When Nb3Ni2PdTi6 (space group Cmmm, no. 65) is calculated with DFT (LDA), the N(E) within ~0.4 eV of E_F is 1.116 states/eV per atom. We ran SCAN on BeCdS4Zn2 (space group P-42m, no. 111) and found that its cell volume per atom is 19 A^3/atom. In experiments on unstrained S2Si (bulk chain structure of edge-sharing tetrahedra, Ibam), the highest zone-centre phonon is 630 cm⁻¹ (Raman). When HP3-S2Si ((110) in-plane biaxial strain of -1.6%) is calculated with DFT (r2SCAN) (remark: without LO-TO splitting), the ω_max(Γ) is 554 cm^-1. When FeNiSi2Ti (space group I-4m2, no. 119) is calculated with RPA@r2SCAN, the formation energy from the elements is -0.4 eV per atom. When BiCdF8Sb (space group Cm, no. 8) (constrained to the MgBiSbF8 lattice) is calculated with HSE06+D3(BJ), the lowest optical-branch frequency at the BZ center (negative for an imaginary mode) is 48.82 cm^-1. When MgHg2Zn2Se5 (space group I-4m2) is calculated with hybrid DFT (HSE06), the lowest optical-branch frequency at the BZ center (negative for an imaginary mode) is 21.45 cm^-1. When Al2InRh3 (space group P4/mmm, no. 123) is calculated with PET-OMat-S (machine-learned potential), the cell volume per atom is 15 A^3/atom. We ran DFT (PBEsol) on AlRu4Ti3 (space group Pmmm, no. 47) and found that its resistivity ρ at 300 K is 8 uOhm cm. We ran hybrid DFT (HSE06) on LuO4V (space group Cmcm, no. 63) (remark: doubtful: it includes the strain energy of another functional's geometry) and found that its energy difference ΔE with respect to the I41/amd phase is 59.02 meV per atom. When ZnHgS2 (space group I-42d) is calculated with Stillinger-Weber (force field), the G_Hill is 23.06 GPa, the Young's modulus (Voigt–Reuss–Hill average) is 62.74 GPa, the single-crystal elastic constant C11 is 101.8 GPa, the single-crystal elastic constant C12 is 63.19 GPa, the single-crystal elastic constant C13 is 61.97 GPa and the single-crystal elastic constant C33 is 95.86 GPa. We ran PET-OMAD-S (machine-learned potential) on CuAl2-type NiTa2 (space group I4/mcm, no. 140) (remark: without LO-TO splitting) and found that its ω_max(Γ) is 311 cm^-1. When BiF6Tl (space group R-3m, no. 166) is calculated with DFT (r2SCAN), the lowest optical-branch frequency at the BZ center (negative for an imaginary mode) is -49.32 cm^-1 and the mean electronic dielectric constant ε_∞ is 2.809. We ran DFT (PBEsol) on AlAs2Ga3InSb3 (space group Cm, no. 8) (under 1.5 GPa) and found that its calculated energy band gap is 0.2 eV. We ran DFT (r2SCAN) on BNTa4 (space group I-4m2, no. 119) and found that its basal-plane resistivity due to electron-phonon scattering at 300 K is 96.30 uOhm cm, its c-axis resistivity due to electron-phonon scattering at 300 K is 187.9 uOhm cm, its λ_ep is 1.153 and its electron MFP at 300 K is 1.546 nm. When In7As3Sb4 (space group R3m) is calculated with DFT (PBEsol), the single-crystal elastic constant C44 is 19.68 GPa, the Poisson's ratio (Voigt–Reuss–Hill average) is 0.300, the empirically predicted hardness H_V is 3.284 GPa, the longitudinal wave velocity of the polycrystalline aggregate is 3.670 km/s, the isotropic aggregate V_S is 1.962 km/s and the Debye temperature derived from elastic moduli is 205.9 K. We ran DFT (PBEsol) on GaMg3 (space group Pm-3m, no. 221) and found that its formation energy from the elements is -0.1 eV per atom. When Hg4MgSe2Te3 (space group Imm2, no. 44) is calculated with DFT (r2SCAN), the cell volume per atom is 32 A^3/atom. When Ca2SSe2Sr (space group Immm, no. 71) is calculated with RPA@r2SCAN, the mixing enthalpy with respect to Immm Sr3SSe2 and Immm Ca3SSe2 is 13.06 meV per atom. When Ba4OTe3 (space group Pm-3m, no. 221) is calculated with PET-MAD-S 1.6 (machine-learned potential), the G_Hill is 22.43 GPa, the Young's modulus (Voigt–Reuss–Hill average) is 55.27 GPa, the maximum phonon frequency at Γ (simulation cell) is 133.4 cm^-1, the Poisson's ratio (Voigt–Reuss–Hill average) is 0.232, the longitudinal wave velocity of the polycrystalline aggregate is 3.592 km/s and the isotropic aggregate V_S is 2.122 km/s. When AgLaPd2Pt2 (space group Imm2, no. 44) (constrained to the SrPd2Pt2Ag lattice) is calculated with HSEsol, the N(E) within ~0.2 eV of E_F is 0.572 states/eV per atom. When Sr2LaYAg2Se6 (space group Cm) is calculated with DFT (PBEsol), the mean distance between the lanthanum site and the 6 closest atoms is 2.962 Å. When Ba3SSe2 (space group Immm, no. 71) (constrained to the Sr3SSe2 lattice) is calculated with DFT (r2SCAN), the calculated energy band gap is 2.0 eV. We ran DFT (PBEsol) on Ge2Mo2SiTi3W (space group Amm2, no. 38) and found that its formation energy from the elements is -0.5 eV per atom. We ran DFT (PBEsol) on chalcopyrite-type CuN2P (-2.4% biaxial strain parallel to (110), zero out-of-plane strain) and found that its static relative permittivity is 11. We ran DFT (r2SCAN) on C2Ga2Hf3Zr (space group P3m1, no. 156) and found that its formation energy from the elements is -0.9 eV per atom. When W2SnS3Se3 (space group Cm) (+0.8% biaxial strain in the (001) plane) is calculated with r2SCAN+rVV10, the calculated energy band gap is 0.4 eV. When Nb6RuSn (space group Pm-3) is calculated with PET-MAD-S 1.6 (machine-learned potential), the formation energy from the elements is -0.2 eV per atom. When NbNiPd (space group I4mm, no. 107) is calculated with hybrid DFT (HSE06) (remark: doubtful: differences from other cells or methods may come from unequal k-meshes, smearings or other settings; without LO-TO splitting), the ω_max(Γ) is 233 cm^-1. When Ag2BaGeSSe3 (space group P1, no. 1) (+2% strain applied along the [100] axis) is calculated with DFT (PBEsol), the strain-induced change in total energy is 1.178 meV per atom and the uniaxial stress (tension positive) is 0.767 GPa. When Rb3K3Hg3Te2Se (space group Imm2) is calculated with r2SCAN+D4 (remark: doubtful: it includes the strain energy of another functional's geometry), the formation energy from the elements is -0.9 eV per atom. As measured, SrSiO3 (C2/c) has a formation enthalpy of -1633.9 kJ/mol (298 K). When SrSiO3 (space group Pm-3m) is calculated with rev-vdW-DF2, the formation energy from the elements is -3.0 eV per atom. We ran DFT (LDA) on Al3CoNiRu (space group P4mm, no. 99) ((001) in-plane biaxial strain of +2%) and found that its cell volume per atom is 12 A^3/atom.